Simulation summary

sodalite-type magnesium oxide | PBE0 | computed minimum direct band gap: 5.162 eV; vs experiment: MgO (Fm-3m): band gap = 7.77 eV
HgZrN2 (space group R-3m, No. 166) | HSE06@PBE | computed energy band gap: 1.1 eV
TaMoIr3Co3 (space group Amm2, No. 38), (010) plane strained biaxially by -1.5% | DFT-PBEsol | cell volume per atom: 13 Å^3/atom
MoReS4 (space group P-3m1, No. 164), under 4 GPa | PBE+D3(BJ) | unit-cell parameter a: 3.099 Å | unit-cell parameter c: 23.14 Å | density: 7.081 g/cm3 | average nearest-neighbor distance: 2.385 Å | minimum distance from S to its nearest neighbors: 2.377 Å | longest S–neighbour distance in the first coordination sphere: 2.406 Å
Mn2SnMoO7 (space group Cm, No. 8) | DFT-PBE | maximum site-projected spin moment: 4.577 Bohr magnetons
Sr2SbCl (space group P3m1, No. 156) | PET-OMat-S (machine-learned potential) | lowest zone-centre optic mode frequency (negative when imaginary): 63.51 cm⁻¹
1T-hafnium diselenide, +3.6% [11-20]/[0001] shear strain | PBE0 | computed minimum direct band gap: 2.853 eV; vs experiment: unstrained HfSe2 (1T, P-3m1): smallest direct gap = 2.02 eV (reflectivity)
InGaAl3As5 (space group R3m) | PBEsol+D3(BJ) | electron effective mass m*: 0.05 m_e